Computed values

## rocksalt ZrN (space group Fm-3m), +0.75% biaxial strain parallel to (001)
r²SCAN results
atomic volume: 12.2 Å^3/atom
expt.: unstrained ZrN (Fm-3m): volume = 11.99 Å³/atom (diffraction)

## Ta2O5 (space group Pmm2)
GGA-PBEsol results
atomic volume: 12.3 Å^3/atom
expt.: Ta2O5 (Pmmm): volume = 12.73 Å³/atom (diffraction)

## Pt2CuAl (space group P4/mmm)
GGA-PBE results
atomic volume: 14.2 Å^3/atom

## cubic WO3, -0.5% biaxial strain parallel to (001)
rSCAN results
atomic volume: 13.6 Å^3/atom
expt.: unstrained WO3 (P21/c): volume = 13.24 Å³/atom (diffraction)

## CaTl2Si2 (space group P4mm), +0.5% biaxial strain parallel to (110)
revPBE+D3(BJ) results
atomic volume: 28.8 Å^3/atom

## Ag2ClI (space group P4mm)
r2SCAN+D4 results
atomic volume: 25.9 Å^3/atom

## ordered Ga0.5Al0.5Sb (space group P3m1), +1% axial strain in the [1-100] direction
PET-OMat-S+D3(BJ) (machine-learned potential) results
atomic volume: 29.2 Å^3/atom

## AgAuSn6Bi2 (space group C2)
GGA-PBEsol results
atomic volume: 26.0 Å^3/atom

## ordered WSe1.5S0.5 (space group Cm), -3% biaxial strain parallel to (100)
optB88-vdW results
atomic volume: 19.8 Å^3/atom

## RuNiAl3 (space group I4mm), at 5 gigapascals
GGA-PBE results
atomic volume: 13.0 Å^3/atom

## ScAlNb2O8 (space group C222), +2.4% biaxial strain parallel to (010)
PET-OMat-S (machine-learned potential) results
atomic volume: 13.0 Å^3/atom

## CsRb2CoF6 (space group P-1)
PBE+U results
atomic volume: 20.5 Å^3/atom

## KMgAs (space group P4/nmm)
r²SCAN results
atomic volume: 26.7 Å^3/atom

## HgRuP2 (space group R3m), at 3 GPa
GGA-PBE results
atomic volume: 20.5 Å^3/atom

## VCoSi (space group Pnma), -1% biaxial strain parallel to (001)
GGA-PBE results
atomic volume: 11.9 Å^3/atom
expt.: unstrained VCoSi (Pnma): volume = 12.23 Å³/atom (293 K, diffraction)

## LiFeP (space group P4/nmm), +4.5% axial strain in the [110] direction
PET-OMAD-S (machine-learned potential) results
atomic volume: 13.2 Å^3/atom